Calculated properties

Compound & Space group & Case & Functional & Remark & Result & expt. \\
\hline
LaYTa2O8 & P2 & - & r²SCAN+rVV10 & doubtful: it includes the strain energy of another functional's geometry & formation energy -3.6 eV per atom & - \\
xenon & Im-3m & - & SCAN+rVV10 & - & volume 58 Å³ per atom & - \\
LaYIn2O6 & P4/mmm & - & vdW-DF-cx & doubtful & hole mass (harmonic mean over directions) 0.647 m_e & - \\
HgPb$_{5}$Se$_{3}$Te$_{3}$ & P3m1 & - & GFN1-xTB (tight binding) & - & shear modulus (Hill average) 41.48 GPa; Young's modulus (Hill average) 107.9 GPa; elastic constant C11 136.9 GPa; elastic constant C12 47.89 GPa; elastic constant C13 80.05 GPa; elastic constant C33 122.5 GPa & - \\
alpha-cristobalite germanium(IV) oxide & P4$_{1}$2$_{1}$2 & +0.8% (100) biaxial strain & HSE & - & calculated smallest direct gap 5.546 eV; hole mass (harmonic mean over directions) 2.786 m_e; energy relative to the unstrained cell 0.235 meV/atom; mean in-plane stress, positive in tension 0.379 GPa & unstrained GeO2 (rutile, P42/mnm): band gap 4.68 eV (10 K, optical absorption) \\
Pt$_{2}$TaS$_{4}$Te$_{2}$ & C2/m & +4.5% (001) biaxial strain & GGA-PBEsol & - & density of states within about 0.2 eV of the Fermi level 0.529 states/eV per atom; energy relative to the unstrained cell 35.17 meV/atom; mean in-plane stress, positive in tension 5.664 GPa & - \\
SrMnZnSb & P4/nmm & - & MACE-MPA-0 (machine-learned potential) & not the ground state; doubtful: it relaxed to a cell whose proportions differ from the given one's by over 8%; without LO-TO splitting & highest zone-center phonon 161 cm⁻¹ & - \\
C$_{10}$H$_{10}$Br$_{4}$N$_{2}$Zn & P2$_{1}$/c & - & CAM-B3LYP & - & calculated smallest direct gap 5.742 eV & - \\
Ba$_{3}$SSe$_{2}$ & Immm & - & HSE & - & volume 35 Å³ per atom & - \\
zirconium(IV) molybdate & P-3m1 & at a pressure of 6 GPa & rev-vdW-DF2 & doubtful & hole mass (harmonic mean over directions) 2.732 m_e & - \\
SrZrSb & I4/mmm & +3.6% biaxial strain in the (001) plane & MACE-MPA-0 (machine-learned potential) & - & volume 31 Å³ per atom & - \\
BST 50/50 & P4/mmm & +0.8% (001) biaxial strain & GGA-PBEsol & - & calculated smallest direct gap 1.996 eV & BaSrTi2O6 (alloy, Pm-3m): smallest direct gap 3.96 eV (film, optical transmittance) \\